With optB86b-vdW, we obtain for SrMn2As2 (P-3m1) a volume per atom of 21.8 Å3/atom.
When PbCu2O2 (C2/c) is measured, a = 8.223, b = 8.289, c = 6.015 Å (diffraction, on the paper's own axes). With PBE+D3, we obtain for PbCu2O2 (C2/c) a lattice parameter a of 8.121 Å, a b-axis length of 8.188 Å, a length of lattice vector c of 6.108 Å and an interaxial angle β of 133.04 degrees.
When Ag3VO4 (C2/c) is measured, the volume is 14.58 Å³/atom (100 K, diffraction). Calculations on α-silver orthovanadate with PBE yield a volume per atom of 15.3 Å3/atom.
With rev-vdW-DF2, we obtain for Nd10OSe14 (I4_1/acd, No. 142) a formation energy from the elements of -2.06 eV/atom.
In experiments on CoSi (P213), a = 4.447 Å (FeSi type (B20), X-ray diffraction). Calculations on B20 cobalt monosilicide (P2_13, No. 198) with r2SCAN+D3 yield a lattice parameter a of 4.361 Å.
Calculations on EuAuSb (P63/mmc) with RPBE yield a longitudinal acoustic velocity (v_L) of 2.85 km s⁻¹, a transverse sound velocity v_t of 1.58 km s⁻¹ and a Debye temperature T_D of 169 K.
When CdCl2 (R-3m) is measured, the band gap is 6.4 eV (single crystal, near-normal-incidence reflectance). With vdW-DF3-opt2, we obtain for CdCl2 (R-3m) a calculated minimum vertical gap between the valence and conduction bands of 3.49 eV.
Experiment gives Ge (Fd-3m) a bulk modulus of 77 GPa (experimental reference value). Calculations on diamond-cubic Ge (Fd-3m) with r2SCAN yield a bulk elastic modulus of 72 GPa.
Experimentally, ZnGa2Se4 (I-4) has a band gap of 2.47 eV (powder, 295 K, diffuse reflectance). With MS2, we obtain for defect chalcopyrite zinc selenogallate (I-4, No. 82) a calculated VBM–CBM gap of 1.91 eV.
When ZrSe2 (P-3m1) is measured, a = 3.771, c = 6.129 Å. Calculations on 1T-zirconium(IV) selenide (P-3m1, No. 164) with BEEF-vdW yield a lattice parameter a of 3.814 Å and a length of lattice vector c of 6.663 Å.
With r2SCAN0, we obtain for silver tantalate (R3c, No. 161) (structure from r2SCAN relaxation) a calculated VBM–CBM gap of 4.49 eV.
Measurements on BaGd2CuO5 (Pnma) find a static permittivity of 16 (ceramic, microwave frequency). With PBE+D3, we obtain for green phase Gd-211 a low-frequency dielectric constant of 23.4.
With rVV10, we obtain for Tl4Nb2S11 (P-1) a formation energy from the elements of -0.59 eV/atom.
As measured, HgSO4 (Pmn21) has a formation enthalpy of -704.2 kJ/mol (orthorhombic, 298 K). With r2SCAN, corrected for spin-orbit coupling, we obtain for mercury(II) sulfate (Pmn2_1, No. 31) a formation energy from the elements of -1.13 eV/atom.
With r2SCANh, we obtain for LaRu4P12 (Im-3, No. 204) a formation energy from the elements of -0.83 eV/atom.
As measured, LiBr (Fm-3m) has a zone-centre TO phonon of 170.9 cm⁻¹ (300 K). Calculations on rock-salt LiBr (Fm-3m) with r2SCAN+D4 yield a Γ-point TO mode frequency of 167 1/cm.
Measurements on ZrB2 (P6/mmm) find a volume of 10.18 Å³/atom (diffraction). With revPBE+D3, we obtain for AlB2-type zirconium boride a volume per atom of 9.9 Å3/atom.
With r2SCAN with independent particles and G0W0's gap, we obtain for disodium sulfate-V (structure from r2SCAN relaxation) a high-frequency dielectric constant of 2.14.
Calculations on B1 strontium monotelluride with B3LYP yield an elastic stiffness c33 of 70.2 GPa, an elastic stiffness c44 of 16.6 GPa and an elastic stiffness c66 of 16.6 GPa.
Experiment gives TaMn2 (P63/mmc) a = 4.864, c = 7.943 Å (C14). Calculations on C14 TaMn2 with PBEsol yield a lattice parameter a of 4.749 Å.
Calculations on A15 Nb3Ir with MS2 yield a magnetization M of 0.00 μB per atom.
Measurements on WOF4 (C2/m) find a formation enthalpy of -1394.4 kJ/mol, or -2.4087 eV/atom (298.15 K). With vdW-DF3-opt2, we obtain for tungsten(VI) oxytetrafluoride (P-1, No. 2) a formation energy from the elements of -2.68 eV/atom.
Measurements on ThSi (Pnma) find a volume of 24.08 Å³/atom (diffraction). With PBEsol, we obtain for ThSi (Pnma) a volume per atom of 23.5 Å3/atom.
Calculations on strontium magnesium tetrafluoride (P2_1, No. 4) with HSE06 yield a formation energy from the elements of -3.87 eV/atom.
Experimentally, Na2Mg(CO3)2 (R-3) has a volume of 10.54 Å³/atom (diffraction). With LDA, we obtain for eitelite Na2Mg(CO3)2 a volume per atom of 9.9 Å3/atom.
Experimentally, CsBr (Pm-3m) has a shear modulus of 8.9 GPa (polycrystal, 293 K, Hill average computed from single-crystal elastic constants), a Young's modulus of 23 GPa (cubic, 293 K, polycrystal average from single-crystal data), a Poisson's ratio of 0.26 (cubic, polycrystal, 293 K), a C11 of 30.63 GPa (CsCl type, single crystal, 298 K, adiabatic) and a C12 of 8.07 GPa (CsCl type, single crystal, 298 K, adiabatic). With HSE06, we obtain for CsCl-type caesium bromide (Pm-3m, No. 221) an isotropic shear modulus of 7.42 GPa, an isotropic Young's modulus of 18.8 GPa, an isotropic transverse contraction ratio of 0.264, an elastic stiffness c11 of 28.4 GPa, an elastic stiffness c12 of 5.7 GPa and an elastic stiffness c13 of 5.7 GPa.
In experiments on FeGa3 (P42/mnm), a = 6.263, c = 6.555 Å (tetragonal FeGa3 type, powder, X-ray diffraction). With vdW-DF3-opt2, we obtain for iron trigallide (P4_2/mnm, No. 136) a lattice parameter a of 6.227 Å and a length of lattice vector c of 6.534 Å.
Calculations on EuBiW2O9 (Pnma, No. 62) with HSEsol yield a calculated VBM–CBM gap of 2.84 eV.
In experiments on B2S3 (P21/c), the formation enthalpy is -252.3 kJ/mol (monoclinic, 298 K). Calculations on monoclinic boron trisulfide (P2_1/c, No. 14) with revPBE (remark: it relaxed far from the starting structure) yield a formation energy from the elements of -0.45 eV/atom.
Calculations on TlHgCl3 (Pnma) with RPBE (remark: it relaxed far from the starting structure) yield a volume per atom of 43.6 Å3/atom.
In experiments on CsI (Pm-3m), the static permittivity is 6.29 (low temperature). Calculations on CsCl-type CsI (Pm-3m) with BLYP yield a low-frequency dielectric constant of 12.2.
With vdW-DF3-opt2, we obtain for Ti3AlC2 (P63/mmc) a formation energy from the elements of -0.84 eV/atom.